Computed values

| compound | symmetry | case | measured | method | remark | result |
|---|---|---|---|---|---|---|
| CsCl-type RuTi | - | - | volume = 14.42 Å³/atom (diffraction) | LAK | - | volume 15.0 Å³ per atom |
| B1 sodium bromide | - | - | shear modulus = 11.6 GPa, Young's modulus = 28 GPa (cubic, polycrystal, 293 K), Poisson's ratio = 0.25 (polycrystal, 298 K), C11 = 39.7 GPa (NaCl type, single crystal, 298 K), C12 = 10.01 GPa (cubic, single crystal, 300 K) | r2SCANh | - | isotropic shear modulus 13.5 GPa; isotropic Young's modulus 33.6 GPa; isotropic Poisson's ratio 0.246; elastic constant C11 46.7 GPa; elastic constant C12 9.7 GPa; elastic constant C13 9.7 GPa |
| ruthenium dioxide | Pa-3, No. 205 | - | - | optB86b-vdW | - | isotropic shear modulus 154 GPa; isotropic Young's modulus 394 GPa; isotropic Poisson's ratio 0.279; elastic constant C11 481 GPa; elastic constant C12 205 GPa; elastic constant C13 205 GPa |
| ilmenite-type nickel titanate | - | - | - | HSE06+D3 | D3 may have made this false | theoretical band gap 4.38 eV |
| boron nitride | F-43m, No. 216 | - | electronic permittivity = 4.5 (cubic, 300 K) | r2SCAN meta-GGA | - | electronic permittivity 4.47 |
| 2H-tungsten diselenide | P63/mmc, No. 194 | - | volume = 20.26 Å³/atom (diffraction) | RPBE | it relaxed far from the starting structure | volume 28.4 Å³ per atom |
| half-Heusler LiCdP | F-43m | - | a = 6.087 Å (experimental value quoted from Pearson's Handbook) | revPBE+D3 | - | lattice constant a 5.969 Å |
| TiLi2GeO5 | P4/nmm, No. 129 | - | a = 6.611, c = 4.437 Å (X-ray powder diffraction) | HSEsol | - | lattice constant a 6.561 Å; lattice constant c 4.375 Å |
| CaZn2P2 | P-3m1 | - | volume = 19.31 Å³/atom (diffraction) | DFT (PBE) | - | volume 19.4 Å³ per atom |
| TiAg2Cs2S4 | P42/mcm, No. 132 | on the r2SCAN+rVV10 structure | - | evGW0 | - | theoretical least direct gap 3.69 eV |
| spinel Rh2CuS4 | - | - | - | optB86b-vdW | - | net magnetic moment 0.00 μB per atom |
| tantalum trichloride | C2/m, No. 12 | - | TaCl3 (Fd-3m): volume = 41.17 Å³/atom (diffraction) | AM05 | it relaxed far from the starting structure | volume 36.3 Å³ per atom |